Computed values

* Ba2AsBr (space group R-3m): HSE06 hybrid DFT theoretical least direct gap 1.85 eV
* Bi2Si2O7 (space group C2/m): r2SCANh theoretical least direct gap 3.49 eV, theoretical band gap with spin-orbit coupling 2.97 eV, density 6.42 g/cm³, energy above competing phases 60 meV/atom
* BaTiF6 (space group R-3m): r2SCAN+U+rVV10 theoretical least direct gap 5.27 eV
* AgCuCdSiTe4 (space group I-4): HSE06 hybrid DFT theoretical least direct gap 1.17 eV
* YInO3 (space group P63cm): HSE06 hybrid DFT theoretical least direct gap 3.87 eV, theoretical band gap with spin-orbit coupling 3.57 eV [expt.: band gap 3.8 eV (powder, diffuse reflectance edge)]
* AgCuHgSnTe4 (space group I-4): HSE06 hybrid DFT theoretical least direct gap 0.32 eV, density 6.47 g/cm³, energy above competing phases 0 meV/atom
* C5A3 (Ca5Al6O14): HSE06 hybrid DFT theoretical least direct gap 6.00 eV
* chalcopyrite ZnSnAs2 (space group I-42d): HSE06+D3 theoretical least direct gap 0.91 eV, density 5.68 g/cm³, energy above competing phases -68 meV/atom [expt.: band gap 0.7 eV, density 5.53 g/cm³ (298 K, pycnometry)]
* sulvanite-type Cu3VTe4 (space group P-43m): HSE06 hybrid DFT theoretical least direct gap 1.35 eV
* AgCu2SbTe4 (space group I-42m): HSEsol theoretical least direct gap 0.33 eV, theoretical band gap with spin-orbit coupling 0.00 eV, density 6.29 g/cm³, energy above competing phases 10 meV/atom
* CaSO3 (space group R-3): HSE06 hybrid DFT theoretical least direct gap 6.40 eV
* La2Pd2O7 (space group Fd-3m): HSE06 hybrid DFT theoretical least direct gap 2.56 eV
* 3C-SiC: HSE06 hybrid DFT theoretical least direct gap 5.73 eV [expt.: smallest direct gap 6.0 eV (cubic, 300 K)]
* SrGa2P2 (space group R-3m): HSE06 hybrid DFT theoretical least direct gap 0.98 eV, density 4.27 g/cm³, energy above competing phases 11 meV/atom
* Sb2TeS2 (space group R3m): HSE06 hybrid DFT theoretical least direct gap 0.90 eV
* Zn3TeS2 (space group Cc): HSE06 hybrid DFT theoretical least direct gap 2.58 eV
* CsNdZnTe3 (space group Cmcm): HSE06 hybrid DFT (remark: 4f levels left out) theoretical least direct gap 2.06 eV
* Ca4Al6O12Te (space group I-43m): r2SCAN meta-GGA theoretical least direct gap 3.68 eV
* β-V2O5: HSE06+D3 theoretical least direct gap 3.34 eV, density 3.88 g/cm³, energy above competing phases 26 meV/atom [expt.: V2O5 (Pmmn): smallest direct gap 2.3 eV (powder, diffuse reflectance), density 3.352 g/cm³ (295.75 K, pyknometry)]
* RbAlSiO4 (space group Pna21): HSE06 hybrid DFT theoretical least direct gap 6.36 eV, theoretical band gap with spin-orbit coupling 6.36 eV
* SrCuF4 (space group I4/mcm): r2SCAN+U theoretical least direct gap 3.78 eV
* Sc(TeO3)F (space group Pnna): HSE06 hybrid DFT theoretical least direct gap 4.76 eV
* Ga2GeO5 (space group Pnnm): HSE06 hybrid DFT theoretical least direct gap 4.50 eV, theoretical band gap with spin-orbit coupling 4.50 eV, density 4.92 g/cm³, energy above competing phases -4 meV/atom [expt.: density 4.98 g/cm³]
* BaBiO(BO3) (space group Pnma): HSE06 hybrid DFT theoretical least direct gap 5.23 eV, theoretical band gap with spin-orbit coupling 4.81 eV, density 6.38 g/cm³, energy above competing phases -14 meV/atom